Computed values

[GGA-PBEsol] hexagonal close-packed Ni (remark: doubtful): mean Fermi velocity = 2.020 10⁵ m/s, Poisson's ratio (Hill average) = 0.326, longitudinal speed of sound in a polycrystal = 6.119 km/s; vs experiment: Ni (Fm-3m): longitudinal speed of sound = 5.6 km/s (approximate); Ni (fcc, Fm-3m): Poisson's ratio = 0.3 (298 K)
[rev-vdW-DF2] InGaO₂ (indium gallium oxide) (P4mm): density of states within about 0.2 eV of the Fermi level = 0.263 states/eV per atom, mean Fermi velocity = 3.080 10⁵ m/s
[GGA-PBEsol] Y2Sc5InN8 (P4/mmm): lattice constant a = 4.614 Å, lattice constant c = 9.161 Å, density = 5.359 g/cm³, mean distance to the nearest neighbour = 2.274 Å
[GLLB-SC] Si₂GeO₆ (C222), at 20 GPa: mean electron mass = 0.60 m_e
[GGA-PBE] PbSnO₃ (lead tin oxide) (R32): volume = 15 Å³/atom; vs experiment: PbSnO3 (Fd-3m): volume = 15.39 Å³/atom (diffraction)
[PET-OMAD-S (machine-learned potential)] Ti-Ta-Al compound TiTaAl₆ (C2/m): energy of formation = -0.4 eV/atom
[GGA-PBEsol] SrV₂As₂ (strontium vanadium arsenide) (P3̄m1), on the lattice of SrMn2As2: density of states within about 0.2 eV of the Fermi level = 0.631 states/eV per atom, largest spin moment on one atom = 0.680 μB
[LDA] ReTe₂ (rhenium telluride) (R3m), at 1.5 GPa: density of states at the Fermi level = 0.887 states/eV per atom, mean Fermi velocity = 2.284 10⁵ m/s
[PET-OMat-S (machine-learned potential)] Pb₅Se₃Te₂ (C2/m), -2.4% biaxial strain in the (0001) plane: energy relative to the unstrained cell = 6.427 meV/atom, mean in-plane stress, positive in tension = -1.379 GPa
[GGA-PBE] BaAu₄S₆ (barium gold sulfide) (R3̄m): volume = 34 Å³/atom
[GGA-PBE] Fe-Co compound FeCo₃ (Pmm2): net moment = 1.9 μB/atom
[GGA-PBEsol] Pb₂HfZrO₆ (lead hafnium zirconium oxide) (Pmm2) (remark: without LO-TO splitting): top optical phonon = 725 cm-1
[GFN1-xTB (tight binding)] SnSi4Ge5 (I-4m2), +2% uniaxial strain along [001]: energy relative to the unstrained cell = 2.029 meV/atom, uniaxial stress, positive in tension = 1.386 GPa
[GGA-PBEsol] Nb3Ge (Pm-3m) (remark: doubtful: the cell is unstable against strain in DFT): elastic constant C11 = 144.6 GPa, elastic constant C12 = 205.7 GPa, elastic constant C44 = 86.77 GPa
[GGA-PBEsol] Ti-Nb-Ru compound TiNbRu₂ (P4/mmm): density = 9.614 g/cm³, mean distance to the nearest neighbour = 2.679 Å, lattice constant a = 4.377 Å, lattice constant c = 3.092 Å, mean distance from the Ti site to its 14 nearest neighbours = 2.857 Å
[GGA-PBEsol] HfSiO₄ (F4̄3m): volume = 23 Å³/atom; vs experiment: HfSiO4 (I41/amd): volume = 10.73 Å³/atom (diffraction)
[LDA] YScGa4N6 (Cm): mean electron mass = 0.49 m_e
[GGA-PBEsol] Ag-Bi compound AgBi₂ (I4/mmm), on the lattice of AgIn2: mean distance to the nearest neighbour = 2.975 Å, mean distance from the Bi site to its 12 nearest neighbours = 3.175 Å
[GGA-PBE] Cs3CoBr5 (I4/mcm), spins alternating (101) planes: largest spin moment on one atom = 2.350 μB, energy relative to the ferromagnetic start = -0.09 meV per Co atom
[GGA-PBEsol] Li₂SbNbO₆ (R3̄): lattice constant a = 5.148 Å, lattice constant c = 13.73 Å, density = 5.130 g/cm³, mean distance to the nearest neighbour = 1.969 Å, shortest distance from Nb to its first shell of neighbours = 1.978 Å, longest distance from Nb to its first shell of neighbours = 1.978 Å
[PET-OMAD-S (machine-learned potential)] In4GaSbAs4 (I-4m2): shear modulus (Hill average) = 24.03 GPa, Young's modulus (Hill average) = 62.51 GPa, elastic constant C11 = 89.23 GPa, elastic constant C12 = 25.90 GPa, elastic constant C13 = 42.03 GPa, elastic constant C33 = 71.76 GPa
[PET-OMat-S+D3(BJ) (machine-learned potential)] In₅P₂As₃ (C2): lowest optical phonon at the zone centre (negative if imaginary) = 61.38 cm⁻¹
[PET-OMAD-S (machine-learned potential)] NaLiCo₂O₄ (sodium lithium cobalt oxide) (Pmm2), -2.4% uniaxial strain along [001], other dimensions held: energy relative to the unstrained cell = 1.492 meV/atom, uniaxial stress, positive in tension = -1.974 GPa
[PET-OMAD-S (machine-learned potential)] W₂TiRuO₈ (tungsten titanium ruthenium oxide) (Pm), +1.5% biaxial strain in the (001) plane, other dimensions held: energy relative to the unstrained cell = 7.169 meV/atom, mean in-plane stress, positive in tension = 6.801 GPa
[GGA-PBE] Li-Zn-Sn compound Li₃ZnSn (R3m), +2.4% uniaxial strain along [0001]: mean transverse strain = -0.132 %
[PET-OMat-S (machine-learned potential)] alpha-Ga₂O₃, -1% biaxial strain in the (11-20) plane: energy relative to the unstrained cell = 2.151 meV/atom, mean in-plane stress, positive in tension = -3.482 GPa
[PET-OMAD-S (machine-learned potential)] Sn2GeSi (P3m1), +3% uniaxial strain along [0001]: energy relative to the unstrained cell = 6.275 meV/atom, uniaxial stress, positive in tension = 2.378 GPa
[GGA-PBEsol] GaAlN₂ (gallium aluminum nitride) (P3m1), -2% biaxial strain in the (0001) plane: computed smallest direct gap = 2.660 eV
[GGA-PBEsol] Sn₇C (tin carbide) (Cm): volume = 29 Å³/atom
[GGA-PBEsol] La-Bi compound LaBi₂ (Cmce), -1% biaxial strain in the (010) plane: density of states within about 0.4 eV of the Fermi level = 0.454 states/eV per atom, energy relative to the unstrained cell = 2.381 meV/atom, mean in-plane stress, positive in tension = -1.123 GPa
[GFN1-xTB (tight binding)] Mo₄SSe₇ (Cm), -0.8% uniaxial strain along [010] (remark: doubtful: it relaxed to a cell whose proportions differ from the given one's by over 8%): volume = 20 Å³/atom
[LDA] In₄AsN₃ (P4̄3m), +2.25% uniaxial strain along [111] (remark: without LO-TO splitting): top optical phonon = 480 cm-1